Simulation summary

[r2SCAN meta-GGA] PtPdGeSi (space group Pmc2₁), uniaxially strained by +1.6% along [001]: theoretical band gap = 0.00 eV
[GGA-PBE] Pt₂PdNiGe₄ (space group Pm), under 3 GPa: density of states within about 0.2 eV of the Fermi level = 0.299 states/eV per atom
[PW91] KNaZn₂F₆ (space group Fm-3m), uniaxially strained by -3% along [001] (remark: doubtful): hole mass (harmonic mean over directions) = 1.108 m_e
[r2SCAN meta-GGA] Pt₂LiIn (space group P4/mmm), at the lattice parameters of Pt₂CuIn: density of states within about 0.2 eV of the Fermi level = 0.289 states/eV per atom, mean Fermi velocity = 8.710 10⁵ m/s
[GGA-PBE] SrZnSi₃ (space group I4mm) (remark: without LO-TO splitting): top optical phonon = 332 cm-1
[PET-OMAD-S (machine-learned potential)] In2GaAlS6 (space group P-6m2): volume = 20.7 Å³/atom
[PET-OMat-S (machine-learned potential)] BiSbS₃, freestanding sheet, +2.4% equibiaxial in-plane strain: energy relative to the unstrained cell = 8.089 meV/atom, mean in-plane stress, positive in tension = 1.864 N/m
[GW (G₀W₀@PBE)] Ga₃PAs₂ (space group P6₃mc): theoretical smallest direct gap = 1.485 eV
[PET-OMat-S (machine-learned potential)] InP (indium phosphide), uniaxially strained by -1.5% along [110]: lowest optical phonon at the zone centre (negative if imaginary) = 284.9 cm⁻¹
[GGA-PBE] Mg2TiSn3O10 (space group Cm): mean electron mass = 0.46 m_e
[GGA-PBE] Al3InN4 (space group P-43m), at 3 GPa: lowest optical phonon at the zone centre (negative if imaginary) = 192.8 cm⁻¹
[PBE+D3(BJ)] In₂SSe₂ (space group P-3m1) (remark: doubtful: the gap is so narrow that the bands may be crossed or inverted): theoretical band gap = 0.06 eV
[revTPSS] TiTaWCo₉ (space group P3m1), uniaxially strained by -1.2% along [0001]: density of states within about 0.4 eV of the Fermi level = 0.919 states/eV per atom
[PET-OMAD-S (machine-learned potential)] LuGa2AlO6 (space group Cm), +3% biaxial strain in the (001) plane: energy relative to the unstrained cell = 16.94 meV/atom, mean in-plane stress, positive in tension = 7.336 GPa
[GGA-PBE] FeAg₇As₄ (space group C2/c): energy of formation = 0.12 eV/atom
[PW91] ordered Hf₀.₂₅Ti₀.₇₅Si (space group Pmn2₁): volume = 15.6 Å³/atom
[PET-OMat-S (machine-learned potential)] Ga₅AlP₄As₂ (space group P3m1), uniaxially strained by -1.6% along [11-20]: energy relative to the unstrained cell = 1.826 meV/atom, uniaxial stress, positive in tension = -1.681 GPa
[GGA-PBE] bcc indium: volume = 27.7 Å³/atom; vs measured: In (I4/mmm): volume = 26.14 Å³/atom (diffraction)
[PET-OMat-S (machine-learned potential)] MgFeO2 (space group R-3m) (remark: without LO-TO splitting): top optical phonon = 511 cm-1
[GGA-PBEsol] Rb₄GaVF₁₂ (space group P-3m1): lattice constant a = 5.913 Å, lattice constant c = 10.19 Å, density = 3.717 g/cm³, mean distance to the nearest neighbour = 2.048 Å
[GGA-PBEsol] Sr₂TiVTe₆ (space group P-3m1): lattice constant a = 7.447 Å, lattice constant c = 5.999 Å, density = 5.991 g/cm³, mean distance to the nearest neighbour = 2.885 Å
[optB86b-vdW] NaMgAs (space group P4/nmm): volume = 22.9 Å³/atom; vs measured: volume = 23.26 Å³/atom (diffraction)
[r2SCAN meta-GGA] cubic aluminium fluoride, ε_biax = +1% in the (001) plane: volume = 11.8 Å³/atom; vs measured: unstrained AlF3 (R-3c): volume = 10.90 Å³/atom (diffraction)
[r²SCAN+rVV10] t-tellurium: lowest optical phonon at the zone centre (negative if imaginary) = 87.67 cm⁻¹